gamma'-CMo (P63/mmc) by revTPSS -> lattice constant a 2.986 Å, lattice constant c 10.714 Å [experiment: a = 2.932, c = 10.97 Å (γ′, hexagonal, x-ray diffraction)]
EuWO4 (I41/a) by r²SCAN -> lattice constant a 5.380 Å, lattice constant c 11.735 Å [experiment: a = 5.411, c = 11.936 Å (scheelite type)]
BaOSZn (Cmcm) by SCAN -> lattice constant a 3.940 Å, lattice constant b 12.897 Å, lattice constant c 6.115 Å [experiment: a = 3.962, b = 12.854, c = 6.117 Å (240 K, diffraction, on the paper's own axes)]
CCr2Ga (P63/mmc) by PBE -> lattice constant a 2.877 Å, lattice constant c 12.523 Å [experiment: a = 2.884, c = 12.605 Å (powder XRD)]
BaAl4Se7 (Pc) by r2SCANh -> lattice constant a 7.682 Å, lattice constant b 6.565 Å, lattice constant c 14.834 Å, cell angle β 120.99 degrees
La2S3 (Pnma) by BEEF-vdW -> lattice constant a 7.662 Å, lattice constant b 4.172 Å, lattice constant c 15.977 Å [experiment: a = 7.66, b = 4.22, c = 15.95 Å (diffraction, on the paper's own axes)]
AgCl6Cs2In double perovskite by vdW-DF-cx -> lattice constant a 10.419 Å [experiment: a = 10.481 Å (cubic double perovskite (elpasolite), powder XRD)]
alpha-SnSe (Pnma) by HSEsol -> lattice constant a 11.397 Å, lattice constant b 4.101 Å, lattice constant c 4.486 Å [experiment: a = 11.48 Å (orthorhombic Pnma, Pnma setting, powder X-ray diffraction, on the paper's own axes)]
PbFCl-type ClFSr by revTPSS -> lattice constant a 4.130 Å, lattice constant c 6.985 Å [experiment: a = 4.126, c = 6.958 Å]
filled skutterudite CeFe4P12 (Im-3) by PBE -> lattice constant a 7.790 Å [experiment: a = 7.792 Å (filled skutterudite, X-ray diffraction)]
GeIn2Na2Se6 (Cc) by AM05 -> lattice constant a 12.670 Å, lattice constant b 8.402 Å, lattice constant c 12.942 Å, cell angle β 108.30 degrees
BLi2Pd3 (P4332) by SCAN -> lattice constant a 6.739 Å [experiment: a = 6.7 Å (polycrystal, electron diffraction)]
CeNaP2Se6 (P21/c) by PBE -> lattice constant a 12.527 Å, lattice constant b 7.823 Å, lattice constant c 11.808 Å, cell angle β 112.89 degrees
CHf2In MAX phase by HSEsol -> lattice constant a 3.292 Å, lattice constant c 14.693 Å [experiment: a = 3.31 Å (powder, X-ray diffraction)]
CeRu2Si2 (I4/mmm) by B3LYP -> lattice constant a 4.261 Å, lattice constant c 9.997 Å [experiment: a = 4.19, c = 9.78 Å]
Ca3Fe2Si3O12 (Ia-3d) by r2SCAN+D4 -> lattice constant a 12.035 Å [experiment: a = 12.048 Å (andradite)]
CeCu2Si2 (I4/mmm) by PBE0 -> lattice constant a 4.101 Å, lattice constant c 9.937 Å [experiment: a = 4.105, c = 9.933 Å (ThCr2Si2 type)]
Ba4B11O20F (Cmc21) by LAK -> lattice constant a 18.893 Å, lattice constant b 10.782 Å, lattice constant c 8.676 Å [experiment: a = 18.811, b = 10.715, c = 8.603 Å (296 K, diffraction, on the paper's own axes)]
PrH2 (Fm-3m) by r2SCANh -> lattice constant a 5.559 Å [experiment: a = 5.517 Å (fcc)]
A15 V3Si (Pm-3n) by LAK -> lattice constant a 4.737 Å [experiment: a = 4.72 Å (powder)]
CdI2-type HfTe2 by revPBE+D3 -> lattice constant a 3.854 Å, lattice constant c 6.476 Å [experiment: a = 3.95, c = 6.69 Å (1T)]
C14 Mn2Sc by BLYP -> lattice constant a 4.918 Å, lattice constant c 8.275 Å [experiment: a = 5.033, c = 8.278 Å (MgZn2 type (C14))]
BaCuB2O5 (C2) by r²SCAN -> lattice constant a 6.470 Å, lattice constant b 9.159 Å, lattice constant c 4.020 Å, cell angle β 96.25 degrees [experiment: a = 6.485, b = 9.165, c = 3.971 Å (on the paper's own axes)]
Cr3Si-type AlMo3 by PBEsol -> lattice constant a 4.919 Å [experiment: a = 4.95 Å (A15)]